Simulation summary

tetragonal mercury beryllium oxide HgBeO$_2$ in I-4m2 / DD-r2SCANH with spin-orbit coupling / calculated energy gap: 2.51 eV
orthorhombic Sc-Al compound Sc$_9$Al in Amm2 / r²SCAN / G: 33 GPa / Young's modulus of elasticity: 83 GPa
orthorhombic Mo$_3$O$_8$(NO$_3$)$_2$ in Imm2 / rev-vdW-DF2 / ΔE$_f$: -1.35 eV per atom
trigonal MoTeSe in P321 / rev-vdW-DF2 / energy barrier for interlayer sliding: 0.21 meV/Å^2 / interlayer slip barrier (harder-to-shear interface if there are two): 0.35 meV/Å^2
cubic Ag$_{12}$RuO$_4$(PO$_4$)$_3$ in F23 / HSE06 / calculated energy gap: 0.82 eV
orthorhombic calcium platinum oxide CaPt$_3$O$_6$ in Cmmm / r²SCAN / ΔE$_f$: -1.24 eV per atom
TiVCN in P4/nmm / r²SCAN (remark: the magnetic order is undecided) / maximum local magnetic moment: 0.21 Bohr magnetons / magnetic polarization J: 0.00 T / magnitude of the spin polarization at the Fermi level: 0.00 % / energy by which FM order is favored over the best competing order: -1 meV per magnetic atom
tetragonal Ti$_4$Ge$_3$Sb$_5$ in P-42m / r²SCAN / ΔE$_f$: -0.41 eV per atom
CaC2-type strontium dicarbide / r²SCAN / atomic volume: 19.1 Å^3/atom [expt.: volume = 19.09 Å³/atom (diffraction)]
tetragonal Nb-Re compound Nb$_2$Re in I4/mmm / r²SCAN / volumetric mass density: 12.25 g/cc / energy above the lowest-energy combination of other phases: -7 meV atom⁻¹ / cohesive energy per atom: 7.09 eV per atom / electronic DOS g(E$_F$): 0.39 per eV per atom
AcGe3 in R-3m, (0001) surface / r²SCAN / E$_{surf}$: 0.45 J/m^2
tetragonal barium iron oxide BaFeO$_3$ in I4/mmm, (100) surface plane / r²SCAN / work function: 5.39 eV
tetragonal Pd-Cu compound PdCu$_3$ in P4/nmm / r²SCAN / volumetric mass density: 9.98 g/cc / energy above the lowest-energy combination of other phases: 70 meV atom⁻¹ / cohesive energy per atom: 3.98 eV per atom / electronic DOS g(E$_F$): 0.34 per eV per atom
monoclinic sodium zirconium tin sulfide Na$_2$ZrSnS$_4$ in P2/c / r2SCAN+rVV10 / volumetric mass density: 3.66 g/cc / energy above the lowest-energy combination of other phases: 28 meV atom⁻¹ / cohesive energy per atom: 4.40 eV per atom
triclinic CuIn$_4$SbF$_{20}$ in P-1, (001) surface plane / r2SCAN+rVV10 / ionization energy (IE) calculated with a semilocal XC functional: 11.22 eV / electron affinity at the semilocal level: 10.04 eV
orthorhombic ordered Hf$_{0.5}$Zr$_{0.5}$Ni in Pmma / r²SCAN / atomic volume: 16.3 Å^3/atom
Zn3Ge5Re4O6N10 in R3m / r²SCAN / calculated energy gap: 2.23 eV
cubic Ba$_8$ScHf$_3$Ta$_4$O$_{24}$ in Pm-3m, compare: mixture / PBEsol / PBEsol equilibrium volume: 13.87 Å^3/atom / PBEsol formation enthalpy ΔH$_f$ at 0 K: -3.224 eV per atom
cubic beryllium telluride in F-43m / r²SCAN / r2SCAN high-frequency relative permittivity: 6.89 [expt.: electronic permittivity = 7 (zinc blende, 298 K, infrared reflection)]
orthorhombic calcium lanthanum silicide CaLaSi$_2$ in Amm2 / r²SCAN / atomic volume: 24.7 Å^3/atom
MnP-type IrSi in Pnma / r2SCAN+rVV10 / total magnetic moment per atom: 0.00 μ_B/atom
Zr4In2C3Bi2 in P-3m1 / r2SCAN+rVV10 / mean specific surface energy of the Wulff polyhedron: 0.61 J/m^2 / Wulff area fraction of the main facet family: 68 % / degree of flatness of the equilibrium particle shape: 4.07 / elongation of the equilibrium crystal habit: 1 / sphericity Ψ of the equilibrium particle shape: 0.65 / E$_f$ of a 5 nm nanoparticle: -0.540 eV per atom
monoclinic KBa$_5$BiZn$_3$Ge$_5$O$_{21}$ in P2$_1$ / r²SCAN / atomic volume: 16.6 Å^3/atom
orthorhombic beryllium gallium aluminum oxide BeGaAlO$_4$ in Imma / r²SCAN / atomic volume: 8.6 Å^3/atom
Rb3As2Br9 in P-3m1, S on Br's site / r2SCAN+rVV10 / full width at half maximum of the defect emission at 300 K: 0.55 eV / defect electron-phonon coupling strength (Huang-Rhys S): 49.0
calciborite (calcium metaborate) / HSE06 / calculated energy gap: 7.91 eV
Ba6SrPdSn8O24 in Amm2 / r2SCANh / volumetric mass density: 7.01 g/cc
Ni2RuTaRe2O11F in Amm2 / r²SCAN / bulk modulus B$_0$: 213 GPa
orthorhombic yttrium iridium carbide Y$_3$IrC in Pnma / r²SCAN / ΔE$_f$: -0.58 eV per atom
triclinic cesium gold tin telluride CsAuSn$_{15}$Te$_{15}$ in P1 / r2SCAN+rVV10 / ΔE$_f$: -0.30 eV per atom
monoclinic Mg$_3$Te$_2$Se in Cc / HSEsol / ΔE$_f$: -1.14 eV per atom
monoclinic Sr$_8$B$_7$O$_2$N$_{11}$S$_4$ in C2 / r2SCAN+rVV10 / bulk modulus B$_0$: 59 GPa